Computed values

compound, symmetry, theory, bulk elastic modulus [GPa], measured
Hg3 Pb1 Se3 Te1, #8, PET-OMat-S (machine-learned potential), 23, -
Cl6 Lu1 Na3, #146, DFT-PBEsol, 23, -
LaZnGa3, I-4m2, DFT-PBEsol, 80, -
Mo1 Nb1 Si2, #156, DFT-PBEsol, 190, -
Cu1 Zn3, #47, DFT-PBEsol, 108, -
Pt2Rh3Au4, Fmm2, PET-OMat-S (machine-learned potential), 179, -
Al1 Cu1 In1 Li1 S1 Te3, #1, PET-OMAD-S+D3(BJ) (machine-learned potential), 47, -
B2 Mo1 Ti2, #127, PET-MAD-S 1.6 (machine-learned potential), 191, -
Ir1 Mo1 Nb1 Ti1, #216, DFT-PBEsol, 242, -
As4 Be1 Ge2 Mg1, #82, DFT-r2SCAN, 67, -
KTaF6 (potassium hexafluorotantalate), #225, DFT-PBEsol, 15, -
Hg1 S3 Se1 Zn3, #25, Stillinger-Weber (force field), 77, -
Al1 Mg3 Sc4, #123, DFT-PBEsol, 57, -
Mn2Fe4Al5Sn, Imm2, DFT-PBEsol, 113, -
RbLi2F3, I4/mmm, DFT-PBEsol, 50, -
CoTe2 (cobalt ditelluride), #58, DFT-PBEsol, 102, -
Ca2 Ga3 Ru1, #166, PET-OMat-S (machine-learned potential), 71, -
Al1 B7 N4 P4, #156, DFT-PBEsol, 202, -
Ag1 K2 Li1 Se1 Te1, #24, DFT-PBEsol, 26, -
Ag1 Hf2 In1, #123, DFT-HSE06, 109, -
Al2 As2 In1 Sb1, #8, MACE-MPA-0 (machine-learned potential), 56, -
Ba2Cu3, R-3m, DFT-PBEsol, 33, -
At2I, C2, rVV10, 15, -
Ge5 Se5 Sn1 Te1, #156, DFT-PBEsol, 47, -
PbZn3Te2Se2, Cmm2, DFT-PBEsol, 40, -
Ag1 C2 In1 Zr4, #187, PET-MAD-S 1.6 (machine-learned potential), 109, -
Cu1 Nb4 Sn1, #97, SevenNet-0 (machine-learned potential), 196, -
Al1 Mo2 Nb2 W1, #8, DFT-PBEsol, 219, -
SrGa2Al4, Cmmm, DFT-PBEsol, 60, -
Br6 Ir1 Li1 Rb2, #164, DFT-HSE06, 10, -
GaP (gallium phosphide), #136, DFT-r2SCAN, 82, GaP (F-43m): bulk modulus 88.7 GPa
C3 V4, #65, DFT-PBEsol, 261, -